First-principles data

tetragonal YSbO2F2 (P-4m2, No. 115) was studied in TM, where its calculated energy band gap equals 1.1 eV.
Within WC, BaSnO3 (Cmmm) (on the lattice of BaTiO3) is found to have a calculated energy band gap of 1.8 eV. Experiment gives unstrained BaSnO3 (Pm-3m) a band gap of 3.15 eV (powder, diffuse reflectance).